Simulation summary

We ran r2SCAN+rVV10 on trigonal NaZnInCl$_{6}$ in P$\bar{3}$1c, No. 163 and found that its volume is 23.6 Å³ per atom. We ran DFT-r2SCAN on monoclinic ZrTi$_{4}$Ir in C2/m, No. 12 and found that its volume is 17.3 Å³ per atom. When orthorhombic Pd$_{3}$AuO$_{6}$ in Cmmm, No. 65 is calculated with DFT-r2SCAN, the volume is 11.7 Å³ per atom. We ran DFT-r2SCAN on tetragonal ZrNbSb in I4/mmm, No. 139 and found that its volume is 21.2 Å³ per atom. We ran r2SCAN+rVV10 on monoclinic Pt$_{2}$Te$_{3}$Se in C2/m, No. 12 and found that its volume is 23.9 Å³ per atom. When tetragonal AgAu$_{7}$Ga$_{2}$ in I4/mmm, No. 139 is calculated with DFT-r2SCAN, the volume is 18.2 Å³ per atom. We ran r2SCAN+rVV10 on monoclinic Na$_{2}$HoYSe$_{4}$ in P2/m, No. 10 and found that its volume is 25.0 Å³ per atom. We ran DFT-r2SCAN on rhombohedral CaIr$_{3}$Si$_{7}$ in R$\bar{3}$c, No. 167 and found that its volume is 15.2 Å³ per atom. When orthorhombic LaAg$_{2}$ in Cmcm, No. 63 is calculated with DFT-r2SCAN, the volume is 23.3 Å³ per atom. When orthorhombic MgAu$_{3}$Ga in Pmmn, No. 59 is calculated with DFT-r2SCAN, the volume is 18.2 Å³ per atom. We ran r2SCAN+U on monoclinic Zn$_{2}$CrTa$_{2}$O$_{8}$ in C2/c, No. 15 and found that its volume is 11.4 Å³ per atom. We ran DFT-r2SCAN on hexagonal Mg$_{14}$ZnSi in P$\bar{6}$m2, No. 187 and found that its volume is 21.1 Å³ per atom. We ran r2SCAN+rVV10 on hexagonal La$_{3}$BiN in P6$_{3}$/mmc, No. 194 and found that its volume is 26.5 Å³ per atom. When Mg6CoIn2 in P-62m is calculated with DFT-r2SCAN, the volume is 20.7 Å³ per atom. We ran r2SCAN+rVV10 on orthorhombic Ta$_{3}$WS$_{8}$ in Imm2, No. 44 and found that its volume is 19.1 Å³ per atom. When orthorhombic CsAuGa$_{2}$ in Cmcm, No. 63 is calculated with DFT-r2SCAN, the volume is 29.1 Å³ per atom. We ran DFT-r2SCAN on orthorhombic CaMgIn$_{2}$ in Pnma, No. 62 and found that its volume is 26.0 Å³ per atom. We ran DFT-r2SCAN on monoclinic MgHf$_{4}$Se$_{8}$ in C2/m, No. 12 and found that its volume is 24.2 Å³ per atom. When orthorhombic RbCuUSe$_{3}$ in Cmcm, No. 63 is calculated with r2SCAN+rVV10, the volume is 27.3 Å³ per atom. We ran r2SCAN+rVV10 on triclinic In$_{2}$SiS$_{3}$ in P$\bar{1}$, No. 2 and found that its volume is 25.0 Å³ per atom. We ran DFT-r2SCAN on trigonal YPd$_{2}$ZnGa$_{2}$ in P$\bar{3}$m1, No. 164 and found that its volume is 17.6 Å³ per atom. We ran r2SCAN+rVV10 on NaH3 in C2/m and found that its volume is 13.3 Å³ per atom. We ran DFT-r2SCAN on tetragonal LaTl$_{2}$Sn in P4/mmm, No. 123 and found that its volume is 28.5 Å³ per atom. Experiment gives KIn2F7 (P21/m) a volume of 14.44 Å³/atom (diffraction). We ran DFT-r2SCAN on orthorhombic KIn$_{2}$F$_{7}$ in Immm, No. 71 and found that its volume is 14.7 Å³ per atom. We ran r2SCAN+rVV10 on monoclinic C$_{7}$H$_{6}$BNO$_{2}$ in P2$_{1}$/c, No. 14 and found that its volume is 9.6 Å³ per atom. We ran DFT-r2SCAN on Co4InS8 in F-43m and found that its volume is 17.6 Å³ per atom. We ran DFT-r2SCAN on Fr4CaMg3F12 in R-3m and found that its volume is 17.4 Å³ per atom. We ran DFT-r2SCAN on tetragonal Co$_{4}$Ni$_{5}$ in I4/m, No. 87 and found that its volume is 10.7 Å³ per atom. We ran DFT-r2SCAN on tetragonal CaNi$_{4}$As$_{3}$ in P4/mmm, No. 123 and found that its volume is 15.1 Å³ per atom. We ran DFT-r2SCAN on triclinic Mg$_{3}$In$_{2}$Sn$_{6}$ in P$\bar{1}$, No. 2 and found that its volume is 25.5 Å³ per atom. When monoclinic SmPuN$_{2}$I in P2$_{1}$/m, No. 11 is calculated with DFT-r2SCAN, the volume is 23.3 Å³ per atom. We ran DFT-r2SCAN on monoclinic Rb$_{2}$Pu$_{3}$ZrO$_{12}$ in Cm, No. 8 and found that its volume is 18.0 Å³ per atom.